As measured, (NH4)6Sb4(SO4)3F12 (P3) has a = 17.104, c = 7.543 Å (trigonal, single crystal, 298 K, X-ray diffraction). At the HSE06+D3 level, (NH4)6Sb4(SO4)3F12 (space group P3) shows an a-axis length of 16.992 Å and a c-axis lattice parameter of 7.475 Å.
Experiment gives Mo2Ag2O7 (P-1) a = 6.095, b = 7.501, c = 7.681 Å (single crystal, single-crystal XRD, on the paper's own axes). At the PBE+D3 level, triclinic Mo$_2$Ag$_2$O$_7$ shows an a-axis length of 6.081 Å, a b of 7.631 Å, a c-axis lattice parameter of 7.646 Å, a unit cell angle ∠(b, c) of 111.71 deg, an interaxial angle β of 91.91 deg and an angle between the a and b axes of 113.35 deg.
Measurements on FeSO4 (Pnma) find a = 8.704, b = 6.801, c = 4.787 Å (293 K, diffraction, on the paper's own axes). According to PBE, beta-FeSO$_4$ has an a-axis length of 8.784 Å, a b of 6.901 Å and a c-axis lattice parameter of 4.885 Å.
As measured, SnSe2 (P-3m1) has a = 3.811 Å (CdI2 type (C6)). At the PBEsol level, 1T-SnSe$_2$ (space group P$\bar{3}$m1) shows an a-axis length of 3.817 Å and a c-axis lattice parameter of 6.159 Å.
Measurements on La2O3 (Ia-3) find a = 11.38 Å (bixbyite type). According to r2SCANh, cubic La2O3 (space group Ia-3) has an a-axis length of 11.365 Å.
In the lab, Zn2SiO4 (R-3) shows a = 13.96, c = 9.34 Å (willemite). At the r²SCAN level, Zn$_2$SiO$_4$ (space group R$\bar{3}$) shows an a-axis length of 13.939 Å and a c-axis lattice parameter of 9.285 Å.
At the PBE+D3 level, TiCl4 (space group P21/c) shows an a-axis length of 9.679 Å, a b of 6.490 Å, a c-axis lattice parameter of 9.685 Å and an interaxial angle β of 102.03 deg.
Measurements on NaSi3BO8 (P-1) find a = 7.839, b = 12.373, c = 6.807 Å (triclinic feldspar, B ordered in T1o, single crystal, 300 K, C-1 setting, single-crystal X-ray diffraction, on the paper's own axes). At the LDA level, NaSi$_3$BO$_8$ (space group P$\bar{1}$) shows an a-axis length of 6.766 Å, a b of 7.112 Å, a c-axis lattice parameter of 7.379 Å, a unit cell angle ∠(b, c) of 115.58 deg, an interaxial angle β of 100.50 deg and an angle between the a and b axes of 107.28 deg.
In experiments on AlLiO2 (P41212), a = 5.17, c = 6.261 Å (tetragonal). At the PBEsol level, γ-AlLiO$_2$ shows an a-axis length of 5.171 Å and a c-axis lattice parameter of 6.258 Å.
Measurements on KB6 (Pm-3m) find a = 4.232 Å (CaB6 type, 300 K, X-ray diffraction). At the PBE0 level, KB$_6$ (space group Pm$\bar{3}$m) shows an a-axis length of 4.206 Å.
In the lab, Rb2CuVS4 (Fddd) shows a = 5.448, b = 13.31, c = 23.431 Å (293 K, diffraction, on the paper's own axes). At the r2SCAN0 level, Rb2CuVS4 (space group Fddd) shows an a-axis length of 5.449 Å, a b of 13.423 Å and a c-axis lattice parameter of 23.501 Å.
In the lab, RhAs3 (Im-3) shows a = 8.443 Å (skutterudite, 298 K). According to HSE06, RhAs3 (space group Im-3) has an a-axis length of 8.455 Å.
As measured, MoI2 (Cmce) has a = 15.803, b = 12.562, c = 12.562 Å (diffraction, on the paper's own axes). At the PBE+U level, MoI$_2$ (space group Cmce) (remark: it relaxed far from the starting structure) shows an a-axis length of 18.528 Å, a b of 12.986 Å and a c-axis lattice parameter of 14.437 Å.
Experiment gives CuBaTeF (P4/nmm) a = 4.43, c = 9.371 Å (cell quoted from ICSD entry 245624). At the MS2 level, CuBaTeF (space group P4/nmm) shows an a-axis length of 4.385 Å and a c-axis lattice parameter of 9.374 Å.
Measurements on Ta2Ba3Se9 (P21/c) find a = 7.358, b = 12.374, c = 17.593 Å (monoclinic Ba3TM2Se9 type, 273 K, single-crystal XRD, on the paper's own axes). According to BLYP, Ta$_2$Ba$_3$Se$_9$ (space group P2$_1$/c) (remark: it relaxed far from the starting structure) has an a-axis length of 7.825 Å, a b of 13.205 Å, a c-axis lattice parameter of 18.751 Å and an interaxial angle β of 90.06 deg.
In experiments on HfGeO4 (I41/a), a = 4.862, c = 10.497 Å (diffraction). At the HSE06+D3 level, HfGeO$_4$ (space group I4$_1$/a) shows an a-axis length of 4.829 Å and a c-axis lattice parameter of 10.421 Å.
Measurements on ZnTe (F-43m) find a = 6.1 Å (bulk). According to HSE06, ZnTe (space group F$\bar{4}$3m) has an a-axis length of 6.145 Å.
In the lab, RbH3Se2O6 (P212121) shows a = 5.919, b = 6.252, c = 17.951 Å (diffraction, on the paper's own axes). According to LDA, RbH$_3$Se$_2$O$_6$ (space group P2$_1$2$_1$2$_1$) has an a-axis length of 5.767 Å, a b of 5.973 Å and a c-axis lattice parameter of 17.250 Å.
Experiment gives NaInO2 (R-3m) a = 3.235, c = 16.35 Å (CsCl2I type). At the optB88-vdW level, NaInO2 (space group R-3m) shows an a-axis length of 3.268 Å and a c-axis lattice parameter of 16.381 Å.
In experiments on CoSe2 (Pa-3), a = 5.857 Å (pyrite). At the r2SCANh level, pyrite-type CoSe$_2$ shows an a-axis length of 5.918 Å.
When MgTe (P63mc) is measured, a = 4.54, c = 7.395 Å. According to r2SCAN+D3, wurtzite MgTe (space group P6$_3$mc) has an a-axis length of 4.550 Å and a c-axis lattice parameter of 7.411 Å.
In the lab, VBiO4 (I41/amd) shows a = 7.305, c = 6.463 Å (300 K, synchrotron powder XRD). According to PBE+U, tetragonal zircon VBiO$_4$ has an a-axis length of 7.399 Å and a c-axis lattice parameter of 6.482 Å.
Measurements on Cr5Ge3 (I4/mcm) find a = 9.41, c = 4.783 Å (D8_m (W5Si3 type)). According to PBE, Cr$_5$Ge$_3$ (space group I4/mcm) has an a-axis length of 9.378 Å and a c-axis lattice parameter of 4.750 Å.
In experiments on AgI (P63mc), a = 4.58, c = 7.494 Å (wurtzite, 298 K). At the optB86b-vdW level, β-AgI (space group P6$_3$mc) shows an a-axis length of 4.615 Å and a c-axis lattice parameter of 7.564 Å.
According to PBE, BaV$_2$O$_6$·H$_2$O (space group P2$_1$2$_1$2$_1$) has an a-axis length of 7.456 Å, a b of 9.079 Å and a c-axis lattice parameter of 10.279 Å.
Experimentally, ZrCuCsS3 (Cmcm) has a = 3.781 Å (single crystal, 293 K, single-crystal X-ray diffraction, on the paper's own axes). At the r²SCAN level, ZrCuCsS$_3$ (space group Cmcm) shows an a-axis length of 3.792 Å, a b of 15.552 Å and a c-axis lattice parameter of 9.861 Å.
In the lab, Pb3O4 (P42/mbc) shows a = 8.806, c = 6.564 Å (tetragonal). According to PBE, Pb$_3$O$_4$ (space group P4$_2$/mbc) has an a-axis length of 9.040 Å and a c-axis lattice parameter of 6.775 Å.
In the lab, MgBr2 (P-3m1) shows a = 3.81, c = 6.26 Å (CdI2 type). At the SCAN level, MgBr$_2$ (space group P$\bar{3}$m1) shows an a-axis length of 3.834 Å and a c-axis lattice parameter of 6.448 Å.
Experimentally, KSb (P21/c) has a = 7.156, b = 6.917, c = 13.355 Å (diffraction, on the paper's own axes). According to vdW-DF-cx, KSb (space group P2$_1$/c) has an a-axis length of 7.133 Å, a b of 6.968 Å, a c-axis lattice parameter of 13.339 Å and an interaxial angle β of 114.74 deg.
Experiment gives La2S3 (Pnma) a = 7.66, b = 4.22, c = 15.95 Å (diffraction, on the paper's own axes). At the LAK level, alpha-La$_2$S$_3$ shows an a-axis length of 7.738 Å, a b of 4.195 Å and a c-axis lattice parameter of 16.156 Å.
At the PBE level, Na$_6$Si$_3$OS$_8$ (space group P2$_1$/c) shows an a-axis length of 6.882 Å, a b of 14.483 Å, a c-axis lattice parameter of 17.736 Å and an interaxial angle β of 111.46 deg.
Experimentally, CuCl (F-43m) has a = 5.416 Å (nantokite). At the MS2 level, zinc-blende CuCl (space group F$\bar{4}$3m) shows an a-axis length of 5.367 Å.